compound  space group  case  method  remark  result  experiment
pyrochlore Sn2Ta2O7  -  at the r²SCAN equilibrium geometry  PBE0  -  theoretical minimum direct band gap 3.17 eV  -
L12 ScRh3  -  -  MACE-MPA-0 (a learned potential that was trained on PBE), at its own relaxed structure and not DFT's  -  atomic volume 15.3 Å³ per atom  volume 14.83 Å³/atom (diffraction)
Ni3TeO6  R3  -  DFT (LDA)  -  longitudinal sound velocity 6.78 km s⁻¹; transverse sound speed c_T 3.33 km s⁻¹; θ_Debye 520 K  -
EuF3  Pnma  -  HSE06+D3  -  theoretical band-gap energy 5.06 eV  -
MgIn2S4  Imma  -  vdW-DF-cx  -  isotropic shear modulus 25.2 GPa; aggregate Young's modulus 67.7 GPa; polycrystalline Poisson's ratio ν 0.340  -
Au2 Sc1  I4/mmm, #139  -  PET-OMat (a learned potential that was trained on PBE), at its own relaxed structure and not DFT's  -  atomic volume 18.7 Å³ per atom  -
helvine (Be3Mn4Si3O12S)  -  -  MS2  -  compression modulus 122 GPa  bulk modulus 111 GPa (helvite, single crystal, single-crystal compression)
t-ZrO2  -  -  DFT-PBE  -  electronic contribution to the dielectric constant 5.48  electronic permittivity 4.9 (tetragonal, average over directions)
rhombohedral SbI3  -  -  PBE0  -  theoretical band-gap energy 3.74 eV  band gap 2.3 eV
Cl4 O1 W1  I4, #79  -  LAK  -  atomic volume 23.8 Å³ per atom  volume 23.94 Å³/atom (diffraction)
rock-salt SrO  Fm-3m  -  B3LYP  -  C33 164 GPa; C44 58.2 GPa; C66 58.2 GPa  C44 56 GPa (NaCl type, single crystal, 298 K)
Cu1 Ga3 K2 Se6  C2/c, #15  -  B3LYP  -  a 11.288 Å; lattice parameter b 11.340 Å; unit cell dimension c 21.245 Å; angle between the a and c axes 97.74 °  -
Te1 Zn1  -  -  PET-MAD, harmonic, on a structure that the potential relaxed and DFT didn't  without LO-TO splitting  top zone-centre optical mode 180 cm^-1  highest zone-centre phonon 177 cm⁻¹ (zinc blende, single crystal, 300 K, off-resonance Raman)
B11 Ba4 F1 O20  Cmc2_1, #36  -  revPBE+D3  -  formation energy per atom -2.65 eV/atom  -
hcp Hf  P63/mmc  -  optB86b-vdW  -  a 3.171 Å; unit cell dimension c 5.017 Å  a = 3.19 Å (experimental value quoted from Kittel and Donohue)
D022 VNi3  -  -  DFT-r2SCAN  -  E_coh 4.88 eV/atom  -
Th3P4-type La3S4  -  -  r2SCAN+D3  -  net spin moment 0.00 μ_B/atom  -
Ti2GeC MAX phase  -  -  PBE+D3  -  longitudinal sound velocity 7.53 km s⁻¹; transverse sound speed c_T 4.52 km s⁻¹; θ_Debye 634 K  Debye temperature 625 K (211 MAX phase, calorimetric)
Al4 Ba1 Se7  Pc, #7  -  DFT-PBEsol  -  formation energy per atom -1.07 eV/atom  -
Ca3Ga3TaSi2O14  P321  on the r2SCAN+rVV10 structure  DFT-r2SCAN  -  electronic contribution to the dielectric constant 3.29  -
InF3  R-3c  -  rev-vdW-DF2  -  a 5.250 Å; unit cell dimension c 14.737 Å  a = 5.41, c = 14.377 Å (diffraction)
spinel CdIn2O4  Fd-3m, #227  -  HSE06+D3  -  theoretical minimum direct band gap 2.73 eV  -
akimotoite (MgSiO3)  R-3, #148  -  r2SCAN0  -  compression modulus 227 GPa  bulk modulus 212 GPa (ilmenite, 300 K)
paramelaconite (Cu4O3)  -  -  MS2  -  theoretical minimum direct band gap 0.84 eV  Cu4O3 (paramelaconite, I41/amd): smallest direct gap 1.37 eV (film, 300 K, UV-Vis-NIR transmission and reflectance)